formula & space group & case & theory & result & observed \\
\hline
h-BN & - & -3% biaxial strain parallel to (0001) & rev-vdW-DF2 & computed band gap 3.72 eV & unstrained BN (hexagonal, P63/mmc): band gap 6.4 eV (approximate) \\
Ba₃NiNb₂O₉ & #164 & ε_[11-20] = -0.75%, uniaxial & DFT-PBEsol & largest spin moment on one atom 1.558 μB; energy relative to the unstrained cell 0.576 meV/atom; uniaxial stress, positive in tension -1.666 GPa & unstrained Ba3NiNb2O9 (P-3m1): ordered moment 1.81 μB (for Ni, 2 K, neutron powder diffraction) \\